## Ag2 Mg1 O4 Si1 (I-4)
HSE06 with spin-orbit coupling where it matters results
conduction-band effective mass: 0.41 m₀

## MgMnPd (P4/nmm)
r2SCAN meta-GGA results
bulk elastic modulus: 86 GPa

## Zr3PtAl2N (Fd-3m)
DFT (PBEsol) results
net magnetic moment μ: 0.00 μB per atom

## O4 Si1 V2 (Fd-3m)
r²SCAN+U results
modulus of rigidity: 109 GPa
modulus of elasticity: 278 GPa

## Sn3As4 (P-43m)
HSE06 hybrid DFT results
calculated Eg: 1.09 eV

## MoZn2 (P63/mmc), (10-11) surface
r2SCAN meta-GGA results
surface energy σ: 2.13 J/m2

## Cu4 Ga9 Mn2 (P-3m1)
r2SCAN meta-GGA results
atomic volume: 15.0 A^3/atom

## Al1 In3 N4 (Cm)
r²SCAN+rVV10 results
largest longitudinal-mode acousto-optic figure of merit: 13.26 10⁻¹⁵ s³/kg
highest value of the Brillouin figure n⁷p²/(ρv): 1373 10⁻⁹ m² s/kg
dn_avg/dP: -9.82 10⁻³ per GPa
highest photoelastic stress coefficient: 5.53 per TPa

## B1 Ga1 O4 Zn1 (Pnma)
r2SCAN meta-GGA results
volumetric mass density: 5.25 g cm⁻³
energy relative to the most stable decomposition products: 52 meV atom⁻¹
cohesion energy: 5.26 eV atom⁻¹

## (001) Ca3 Rh1 surface (C2/m)
r²SCAN+rVV10 results
electron work function: 2.75 eV

## CaNi2O4 (Pnma)
r2SCAN meta-GGA results
net magnetic moment μ: 0.29 μB per atom

## AgWO3 (Pm-3m)
r2SCAN meta-GGA results
volumetric mass density: 9.54 g cm⁻³
energy relative to the most stable decomposition products: 242 meV atom⁻¹
cohesion energy: 5.48 eV atom⁻¹
D(EF): 0.22 per eV per atom

## (010) Dy9 F11 S8 surface (Imm2), alt. termination
r²SCAN+rVV10 results
surface energy σ: 0.71 J/m2

## O4 Pb3 Zn1 (P2₁3)
r2SCAN meta-GGA results
calculated Kane energy at the minimum direct band gap: 0.16 eV

## AcOF (F-43m), (110) surface
r2SCAN meta-GGA results
surface energy σ: 0.81 J/m2

## manganese(II) fluoride (Pca2₁)
r²SCAN+U results
bulk elastic modulus: 97 GPa
experiment: MnF2 (P42/mnm): bulk modulus 88 GPa

## La3 Sb4 Sr1 Te4 (P4mm)
r²SCAN+rVV10 results
atomic volume: 31.4 A^3/atom

## Al1 Nb3 O6 (P6₃22), temperature: 300
Boltzmann equation in PET-MAD, on a structure that the potential relaxed and DFT didn't results
mean phonon thermal conductivity κph at 300 K from the Peierls-Boltzmann equation with a learned interatomic potential: 22.23 W/m·K
lattice thermal conductivity along the most conductive direction at 300 K from the Boltzmann transport equation with a machine-learned potential: 27.05 W/m·K
phonon thermal conductivity κph in the direction where it is lowest, from the Boltzmann equation with an ML potential at 300 K: 12.58 W/m·K
κL,max/κL,min at 300 K (MLIP, BTE): 2.15
isotopically pure mean κL at 300 K (MLIP, BTE): 22.30 W/m·K
average phonon linewidth-to-frequency ratio at 300 K from the Boltzmann transport equation with a machine-learned interatomic potential: 0.74 %

## In4 Li1 Se5 (R-3m)
r2SCAN meta-GGA results
volumetric mass density: 5.82 g cm⁻³
energy relative to the most stable decomposition products: 102 meV atom⁻¹
cohesion energy: 3.11 eV atom⁻¹
D(EF): 0.04 per eV per atom

## Al2 Cu1 Na1 Te4 (C2/m)
a fit to the RPA's screening (on r²SCAN's bands) results
inverse range of the dielectric screening: 1.12 Å⁻¹

## Hf1 Li1 N2 O2 Sc2 (R-3m)
r²SCAN+rVV10 results
atomic volume: 10.8 A^3/atom

## B2 Sc2 Se1 (R-3m), spin-orbit: if heavy
r2SCAN meta-GGA results
300 K resistivity of 8-nm-wide square nanowires from r2SCAN, corrected for spin-orbit interaction where applicable: 48.0 μΩ-cm

## SbTeI (Pnma)
r²SCAN+D4 results
formation energy: -0.26 eV atom⁻¹
experiment: SbTeI (C2/m): formation enthalpy -55.9 kJ/mol, or -0.193 eV per atom (at 298 K, by electromotive force measurements)

## Al1 Ga12 In1 N14 (Pmm2), temperature: 300, bands: hse06, doping: 19
Boltzmann transport at a constant relaxation time (r²SCAN's bands fitted to HSE06's, with spin-orbit coupling) results
S (p = 10¹⁹ cm⁻³, T = 300 K, constant τ): 263 μV/K
hole conductivity effective mass at 300 K and a carrier concentration of 10¹⁹ cm⁻³: 0.79 m₀
complexity factor at 300 K under 10¹⁹ cm⁻³ hole doping: 0.9
maximum p-type power factor at 300 K (τ = 10 fs): 3.0 μW/(cm K²)
peak thermoelectric power factor (PF) for holes along the most favourable axis at 300 K with a constant relaxation time of 10 fs: 7.4 μW/(cm K²)
best-to-worst-axis S²σ ratio at 300 K, at the hole concentration that maximizes the best-axis S²σ: 646.2

## Ba3 Pd1 Si5 (P-62m), spin-orbit: if heavy
r2SCAN meta-GGA results
300 K resistivity of 8-nm-wide square nanowires from r2SCAN, corrected for spin-orbit interaction where applicable: 173.2 μΩ-cm

## tricobalt phosphide (P4/nmm)
r2SCAN meta-GGA results
remark: the magnetic order is undecided
net magnetic moment μ: 0.52 μB per atom

## SrScRhO4 (Pnma)
HSE06 hybrid DFT results
calculated Eg (direct): 3.09 eV

## lanthanum selenite (Cc)
HSE06 hybrid DFT results
calculated Eg (direct): 5.62 eV

## Br1 H4 K3 Ni1 (P4/nmm), temperature: 300
Boltzmann equation in PET-MAD, on a structure that the potential relaxed and DFT didn't results
mean phonon thermal conductivity κph at 300 K from the Peierls-Boltzmann equation with a learned interatomic potential: 1.28 W/m·K
lattice thermal conductivity along the most conductive direction at 300 K from the Boltzmann transport equation with a machine-learned potential: 1.44 W/m·K
phonon thermal conductivity κph in the direction where it is lowest, from the Boltzmann equation with an ML potential at 300 K: 0.95 W/m·K
κL,max/κL,min at 300 K (MLIP, BTE): 1.51
isotopically pure mean κL at 300 K (MLIP, BTE): 1.28 W/m·K
average phonon linewidth-to-frequency ratio at 300 K from the Boltzmann transport equation with a machine-learned interatomic potential: 5.00 %

## cadmium tetraiodomercurate (I-4), wavelength: 1550
crystal optics for second-harmonic generation (r²SCAN's bands, shifted to HSE06's gap) results
birefringence (λ = 1550 nm): 0.049
short-wavelength phase-matching limit of the SHG output: 796 nm

## N2 Sc1 Ti1 (R-3m), spin-orbit: if heavy
r2SCAN meta-GGA results
r2SCAN electron-phonon resistivity at 300 K in the lowest-resistivity direction, including any SOC correction: 14.61 μΩ-cm
resistivity along the most resistive direction divided by that along the least resistive (r²SCAN, any spin-orbit correction included): 1.07
r2SCAN Ziman electron-phonon resistivity at 77 K, SOC-corrected where applicable: 0.74 μΩ-cm
temperature coefficient of the phonon-limited resistivity at 300 K (r2SCAN, with any spin-orbit correction): 0.489 % per K
Drude relaxation time at 300 K: 9.7 fs
Drude plasma frequency calculated with r2SCAN: 5.74 eV

## Br5 Cu2 In6 O5 (Pmmn)
r2SCAN meta-GGA results
difference in %R between polarizations (λ = 555 nm): 27 points